First-principles data

Formula & Space group & Case & Method & Remark & Highest zone-center phonon frequency [cm-1] & expt. \\
\hline
WC-type niobium(III) nitride & P$\bar{6}$m2, No. 187 & in the WN lattice & PBEsol & without LO-TO splitting & 585 & - \\
orthorhombic tridymite (silicon(IV) oxide) & C222$_1$, No. 20 & under biaxial strain of -2% in the (001) plane & PET-OMAD-S (machine-learned potential) & without LO-TO splitting & 1235 & unstrained SiO2 (P42/mnm): highest zone-centre phonon 966.2 cm⁻¹ (Raman) \\